DFT results

compound, symmetry, system, method, theoretical E_gap [eV], measured
rhombohedral CaCdF4(11-20), R-3m, d_slab = 3.8 Å, DFT (PBEsol), 4.37, -
Be4Se3S, P-43m, -, DFT (r2SCAN), 3.05, -
orthorhombic Fe3CoPdNi, Amm2, -, AM05, 0.00, -
molybdic anhydride-II, P21/m, -, r²SCAN+rVV10, 2.33, "MoO3 (α, orthorhombic): band gap 3.0 eV (bulk, approximate value)"
trigonal LuYO3, P3m1, -, HSE06@PBE, 5.94, -
trigonal ordered Ga0.25Al0.75N(11-20), P3m1, d_slab = 7.8 Å, HSE06@PBE, 3.69, "Ga0.25Al0.75N (alloy, wurtzite, P63mc): band gap 5.25 eV (film, 300 K, deep-UV photoluminescence)"
B1 barium monotelluride, -, -, hybrid DFT (HSE06), 2.33, -
orthorhombic TiNbO4(010), Cmmm, d_slab = 6.7 Å, DFT (PBEsol), 0.00, -
SnSiO4, Pmn21, -, HSE06@PBE, 3.89, -
orthorhombic stannous sulfide(010), Pnma, d_slab = 8.0 Å, DFT (PBEsol), 1.07, "bulk SnS (herzenbergite, Pnma): band gap 1.1 eV (indirect)"
rock-salt lead monoselenide, -, -, hybrid DFT (HSE06), 0.89, "band gap 0.27 eV (cubic, 300 K)"
monoclinic Hf2TiS6, C2/m, -, hybrid DFT (HSE06), 1.27, -
trigonal ordered Sn0.5Si0.5C(11-20), P3m1, d_slab = 6.7 Å, PBE0@PBE, 2.14, -
rhombohedral Li2BiNbO6(11-20), R-3, d_slab = 5.1 Å, HSE06@PBE, 2.81, -
monoclinic Zn2CdSn3O6, Cm, -, DFT-LDA, 1.12, -
rhombohedral ordered Hf0.75Zr0.25N(11-20), R-3m, d_slab = 4.8 Å, DFT-LDA, 0.00, -
monoclinic ordered MoS1.5Se0.5, C2/m, -, PBE+D3(BJ), 0.71, "MoS1.5Se0.5 (alloy, P63/mmc): optical gap 1.79 eV (1 layer, photoluminescence)"
monoclinic Hf2ZrSe6, C2/m, -, PBE0@PBE, 1.57, -
orthorhombic ordered AlP0.2As0.6Sb0.2(010), Imm2, d_slab = 4.1 Å, HSEsol, 2.08, -
MoO2Br2, Cc, -, vdW-DF2, 0.88, -
monoclinic ordered WS0.5Se1.5, C2/m, "2D form, 1 layer thick", HSE06@PBE, 2.17, -
rock-salt zirconium(III) nitride(110), -, d_slab = 9.7 Å, DFT (r2SCAN), 0.00, "bulk ZrN (Fm-3m): band gap 0 eV (a metal, no gap)"
wurtzite GaAs, P63mc, "(10-10) surface, 3.4 Å film", HSE06@PBE, 2.53, bulk GaAs (phase not stated): band gap 1.42 eV (crystalline material)
trigonal GeSSe, P3m1, "2D form, 2 layers thick", HSE03, 0.34, -
paralaurionite (HPbOCl), -, "2D form, 2 layers thick", PBE0@PBE, 4.56, -
monoclinic ordered GeS0.5Se0.25Te0.25, Pm, -, HSE06@PBE, 0.94, -
antifluorite dipotassium monosulfide(111), -, d_slab = 17.2 Å, DFT (PBE), 2.08, -
theta-aluminum(III) oxide, -, -, HSE06@PBE, 6.29, band gap 7.4 eV (θ)
Si2N2O, Cmc21, "(110) surface, 4.7 Å film", PBE0, 5.57, -
orthorhombic calcium titanium trioxide(001), -, d_slab = 5.3 Å, hybrid DFT (HSE06), 4.63, "bulk CaTiO3 (Pnma): band gap 3.4 eV (ceramic, approximate)"
Hf2ZrTiO8, Pm, -, PBE+U, 3.62, -
gallium monophosphide, -, -, GW (G₀W₀@PBE), 2.08, band gap 2.24 eV (300 K)